Calculated properties

crystal	symmetry	system	theory	remark	result	expt.
TaWSe4	Cmmm	-	PBEsol	-	near-Fermi-level density of states (DOS, window half-width ≈ 0.2 eV) 0.661 states/eV per atom	-
SrPbNb2O6	P4/mmm	-1% uniaxial strain along [001]	PBE	-	near-Fermi-level density of states (DOS, window half-width ≈ 0.2 eV) 0.322 states/eV per atom; energy difference ΔE with respect to the unstrained lattice 1.272 meV/atom; uniaxial stress (+ tensile, − compressive) -2.643 GPa	-
Yb	Im-3m	-	PBE	doubtful	near-Fermi-level density of states (DOS, window half-width ≈ 0.2 eV) 2.058 states/eV per atom; average Fermi velocity 1.261 10⁵ m/s	-
HfTaB2	P4/mmm	on the lattice of HfTaC2	r2SCAN	-	near-Fermi-level density of states (DOS, window half-width ≈ 0.2 eV) 0.270 states/eV per atom; average Fermi velocity 8.802 10⁵ m/s; G_H 171.2 GPa; Hill Young's modulus E_H 434.8 GPa; elastic constant C11 521.0 GPa; elastic constant C12 294.4 GPa	-
ScAl2Sb3	P-6m2	-	LDA	-	near-Fermi-level density of states (DOS, window half-width ≈ 0.2 eV) 0.472 states/eV per atom	-
InBiS2	P-6m2	at 3 GPa	PBEsol	doubtful	near-Fermi-level density of states (DOS, window half-width ≈ 0.2 eV) 0.276 states/eV per atom	-
ordered NiSi0.25Ge0.75	Pm	at 6 GPa	SCAN	-	near-Fermi-level density of states (DOS, window half-width ≈ 0.2 eV) 0.262 states/eV per atom	-
ordered W0.5Mo0.5Co3	P-6m2	+2% uniaxial strain along [0001]	WC	-	near-Fermi-level density of states (DOS, window half-width ≈ 0.2 eV) 0.815 states/eV per atom; near-E_F spin polarization -2.63 %; maximum local spin moment 0.363 μ_B	-
SrZnOsO4	I4mm	at 6 GPa	AM05	-	near-Fermi-level density of states (DOS, window half-width ≈ 0.2 eV) 0.420 states/eV per atom	-
NiCdZnO3	Imm2	-	PBEsol	-	near-Fermi-level density of states (DOS, window half-width ≈ 0.2 eV) 0.265 states/eV per atom; near-E_F spin polarization -88.08 %; maximum local spin moment 1.534 μ_B	-
In2Pb	Fm-3m	-	PBEsol	doubtful	near-Fermi-level density of states (DOS, window half-width ≈ 0.2 eV) 0.276 states/eV per atom	-
RuCoAl2	P4/mmm	-	r2SCAN	-	near-Fermi-level density of states (DOS, window half-width ≈ 0.2 eV) 0.465 states/eV per atom; average Fermi velocity 4.582 10⁵ m/s	-
W6PdZn	P4/mmm	-0.8% uniaxial strain along [110]	PBE	-	near-Fermi-level density of states (DOS, window half-width ≈ 0.2 eV) 0.611 states/eV per atom; energy difference ΔE with respect to the unstrained lattice 0.606 meV/atom; uniaxial stress (+ tensile, − compressive) -1.416 GPa	-
tetrataenite (NiFe)	-	-1.5% biaxial strain in the (001) plane	r2SCAN	-	near-Fermi-level density of states (DOS, window half-width ≈ 0.2 eV) 0.562 states/eV per atom; average Fermi velocity 5.441 10⁵ m/s; near-E_F spin polarization -52.92 %; maximum local spin moment 2.864 μ_B; energy difference ΔE with respect to the unstrained lattice 4.682 meV/atom; ⟨σ_∥⟩ (tension positive) -4.826 GPa	unstrained NiFe (alloy, Fm-3m): ordered moment = 2.6 μB (for Fe, neutron diffuse scattering)
GaSb	-	sheet	PBEsol	-	near-Fermi-level density of states (DOS, window half-width ≈ 0.2 eV) 0.408 states/eV per atom	-
Mn2PdCdSb2	R3m	on the lattice of Mn2NiCdSb2	PBEsol	-	near-Fermi-level density of states (DOS, window half-width ≈ 0.2 eV) 0.544 states/eV per atom; near-E_F spin polarization -23.24 %; maximum local spin moment 3.607 μ_B	-
SnReSe4	P3m1	-	PBE	-	near-Fermi-level density of states (DOS, window half-width ≈ 0.2 eV) 0.494 states/eV per atom; near-E_F spin polarization 56.80 %; maximum local spin moment 1.036 μ_B	-
SnSi3C2Ge2	Cm	-	PW91	-	near-Fermi-level density of states (DOS, window half-width ≈ 0.2 eV) 0.098 states/eV per atom	-
ordered Hf0.5Ti0.5Se2	-	two-dimensional crystal	PBE	doubtful	near-Fermi-level density of states (DOS, window half-width ≈ 0.2 eV) 0.144 states/eV per atom	-
TaMoTe4	-	two-dimensional crystal	WC	-	near-Fermi-level density of states (DOS, window half-width ≈ 0.2 eV) 0.727 states/eV per atom	-
Ni4GeSi3	Pm	-	r2SCAN+rVV10	-	near-Fermi-level density of states (DOS, window half-width ≈ 0.2 eV) 0.259 states/eV per atom	-
Pt3NiGe2Si2	Pm	-	revTPSS	-	near-Fermi-level density of states (DOS, window half-width ≈ 0.2 eV) 0.269 states/eV per atom	-
zinc-blende Sn0.5Ge0.5	-	-	AM05	doubtful	near-Fermi-level density of states (DOS, window half-width ≈ 0.2 eV) 0.038 states/eV per atom	-
CaCu5-type GdCo5	-	-	PBEsol	not the ground state	near-Fermi-level density of states (DOS, window half-width ≈ 0.2 eV) 1.630 states/eV per atom; near-E_F spin polarization -74.99 %	-
Mn3Co2Ni	P4/mmm	-	r2SCAN	-	near-Fermi-level density of states (DOS, window half-width ≈ 0.2 eV) 0.586 states/eV per atom; near-E_F spin polarization 83.34 %; maximum local spin moment 3.428 μ_B	-
Si7C	P-43m	-4.5% biaxial strain in the (001) plane, other dimensions held	PBEsol	-	near-Fermi-level density of states (DOS, window half-width ≈ 0.2 eV) 0.115 states/eV per atom; energy difference ΔE with respect to the unstrained lattice 61.20 meV/atom; ⟨σ_∥⟩ (tension positive) -13.79 GPa	-
W5Mo	Cmmm	-	LAK	-	near-Fermi-level density of states (DOS, window half-width ≈ 0.2 eV) 0.375 states/eV per atom	-
Ir2Cu	I4/mcm	on the lattice of Co2Cu	LDA	-	near-Fermi-level density of states (DOS, window half-width ≈ 0.2 eV) 1.246 states/eV per atom	-
WMo	Cmme	-	WC	-	near-Fermi-level density of states (DOS, window half-width ≈ 0.2 eV) 0.557 states/eV per atom; average Fermi velocity 7.219 10⁵ m/s	-
Ni	Fm-3m	-	r2SCAN	-	near-Fermi-level density of states (DOS, window half-width ≈ 0.2 eV) 1.272 states/eV per atom; average Fermi velocity 3.452 10⁵ m/s; near-E_F spin polarization -77.54 %; maximum local spin moment 0.747 μ_B	ordered moment = 0.62 μB (for Ni, neutron scattering)
SbBN2	P-6m2	-	LDA	-	near-Fermi-level density of states (DOS, window half-width ≈ 0.2 eV) 0.449 states/eV per atom; average Fermi velocity 4.841 10⁵ m/s	-
Ti3LaB	Pm-3m	on the lattice of Sc3LaB	PBE	-	near-Fermi-level density of states (DOS, window half-width ≈ 0.2 eV) 2.035 states/eV per atom	-